Simulation summary

Task: estimate the SCAN result for antifluorite Rb2O (pressurized to 2 GPa).
Answer: volume per atom 24.0 Å^3/atom
Measurements on Rb2O (Fm-3m) at ambient pressure find a volume of 25.52 Å³/atom (diffraction).

Task: estimate the DFT (PBEsol) result for cubic TiIrCuIn [No. 216].
Answer: volume per atom 15.3 Å^3/atom

Task: estimate the rev-vdW-DF2 result for rhombohedral ordered Bi2Se1.5Te1.5 [No. 166].
Answer: volume per atom 31.7 Å^3/atom

Task: estimate the SevenNet-0 (machine-learned potential) result for Ni3Sb2 [Ibam].
Answer: volume per atom 16.1 Å^3/atom

Q: What does SevenNet-l3i5 (machine-learned potential) give for Rb2AgHoF6 [I4/m]?
A: The volume per atom is 19.3 Å^3/atom.

Q: What does r2SCAN+D4 give for rhombohedral CIN [No. 160]?
A: The volume per atom is 25.6 Å^3/atom.

Task: estimate the PET-OMat-S (machine-learned potential) result for Ba4NiAgO8 [Cmmm] (-2% uniaxial strain along [100]).
Answer: volume per atom 16.0 Å^3/atom

Task: estimate the DFT (PBEsol) result for Rb3Cs3Cd6AsP5 [P31m] (-2.25% uniaxial strain along [1-100]).
Answer: volume per atom 30.5 Å^3/atom

Task: estimate the HSE06 hybrid DFT result for orthorhombic Au2GaPb2 [No. 36].
Answer: volume per atom 25.8 Å^3/atom

Task: estimate the PET-OMAD-S (machine-learned potential) result for hexagonal LaLiGa [No. 194].
Answer: volume per atom 22.2 Å^3/atom

Task: estimate the MS0 result for rhombohedral CsRbBr2I4 [No. 166].
Answer: volume per atom 46.1 Å^3/atom

Task: estimate the MACE-MPA-0 (machine-learned potential) result for Na2ScTiO4 [P2/m] (+1.6% biaxial strain in the (001) plane).
Answer: volume per atom 11.7 Å^3/atom

Task: estimate the PET-MAD-S 1.6+D3(BJ) (machine-learned potential) result for tetragonal K3GaF6 [No. 87].
Answer: volume per atom 15.8 Å^3/atom
In experiments on K3GaF6 (Fm-3m), the volume is 16.26 Å³/atom (diffraction).

Q: What does DFT (PBEsol) give for monoclinic ordered WGe0.75Si1.25 [No. 8] (under biaxial strain of +3.6% in the (010) plane)?
A: The volume per atom is 14.8 Å^3/atom.

Task: estimate the r2SCAN meta-GGA result for monoclinic K2Se5 [No. 12] (pressurized to 4 GPa).
Answer: volume per atom 25.5 Å^3/atom

Q: What does MACE-MPA-0 (machine-learned potential) give for tetragonal MnRh2Ga [No. 139]?
A: The volume per atom is 14.0 Å^3/atom.

Q: What does r2SCAN meta-GGA give for monoclinic AuSnP [No. 5]?
A: The volume per atom is 23.1 Å^3/atom.

Q: What does DFT (PBEsol) give for Hf3Fe [Cmcm] (+1% biaxial strain in the (001) plane)?
A: The volume per atom is 18.8 Å^3/atom.

Task: estimate the vdW-DF2 result for Ge2Sn2STe3 [P4/mmm].
Answer: volume per atom 32.1 Å^3/atom

Task: estimate the DFT (PBEsol) result for monoclinic Sn4Si7C [No. 6] (under biaxial strain of +1% in the (010) plane).
Answer: volume per atom 22.4 Å^3/atom

Task: estimate the DFT (PBEsol) result for monoclinic BeHgZn3Se5 [No. 5] (Imm2-ordered, unlike-pair fraction 20%) (remark: doubtful: it relaxed to a cell whose proportions differ from the given one's by over 8%).
Answer: volume per atom 22.4 Å^3/atom

Task: estimate the HSE06 hybrid DFT result for orthorhombic V2Al [No. 63].
Answer: volume per atom 13.7 Å^3/atom

Task: estimate the rVV10 result for rhombohedral C4Cl3CoO4Si [No. 146] (+0.75% [11-20] uniaxial strain).
Answer: volume per atom 18.7 Å^3/atom

Q: What does HSE06+D3 give for triclinic C14H16Cl2N2O6 [No. 2] (pressurized to 0.5 GPa)?
A: The volume per atom is 9.4 Å^3/atom.
Experiment gives C14H16Cl2N2O6 (P-1) at ambient pressure a volume of 9.91 Å³/atom (180 K, diffraction).